Crystal, Space group, System, Theory, Remark, Result, measured
Ba2BiTaO6, C2/m, +3% biaxial strain in the (010) plane, MACE-MPA-0 (machine-learned potential), -, "energy relative to the unstrained cell 19.16 meV/atom; mean in-plane stress, positive in tension 5.985 GPa", -
La2Zr2O7, #227, -1.2% isotropic strain within the (111) plane, HSE06, -, mean electron effective mass 0.87 electron masses, -
Ta7Ni, I4/mmm, on the lattice of V7Ni, WC, -, density of states within about 0.2 eV of the Fermi level 0.591 states/eV per atom, -
C5H5NO3S, #14, -, DD-RSH-CAM, -, calculated smallest direct gap 6.253 eV, -
Ba2ScFeO6, #123, parallel (FM) spin order, BEEF-vdW, -, net magnetic moment 0.33 μB per atom, -
C4Cl4S3, #2, -, HISS+SOC, -, calculated smallest direct gap 3.621 eV, -
La2NSF, #12, -, r2SCAN, -, mean electron effective mass 1.15 electron masses, -
ScBN2, #12, uniaxial [100] strain of -1%, PBEsol, -, volume 9.0 Å³ per atom, -
ZrTiSe4, P2/m, -2% biaxial strain in the (001) plane, r2SCAN+D3(BJ), -, volume 22.9 Å³ per atom, unstrained ZrTiSe4 (P2/m): volume = 23.13 Å³/atom (diffraction)
KAlSeS, P1, -, PET-OMAD-S (machine-learned potential), -, volume 27.6 Å³ per atom, -
Mg2NiCu, #225, -, HSE06, -, volume 14.7 Å³ per atom, -
Cd2Hg2SSe3, #156, -, r2SCAN, without LO-TO splitting, highest zone-center phonon frequency 264 cm⁻¹, -
hexagonal-diamond Ge, -, +3% isotropic strain within the (11-20) plane, GFN1-xTB (tight binding), -, volume 25.4 Å³ per atom, "unstrained Ge (Fd-3m): volume = 22.64 Å³/atom (298 K, diffraction)"
HNiOF, #160, tetrahedral magnetic structure, AM05, -, net magnetic moment 0.00 μB per atom, -
WSSe, #156, +1.5% isotropic strain within the (0001) plane, PET-OMat-S+D3(BJ) (machine-learned potential), -, "energy relative to the unstrained cell 6.104 meV/atom; mean in-plane stress, positive in tension 3.493 GPa", -
Ru5NiCu4, #156, -, v2-sregTM, doubtful, largest spin moment on one atom 0.560 μB, -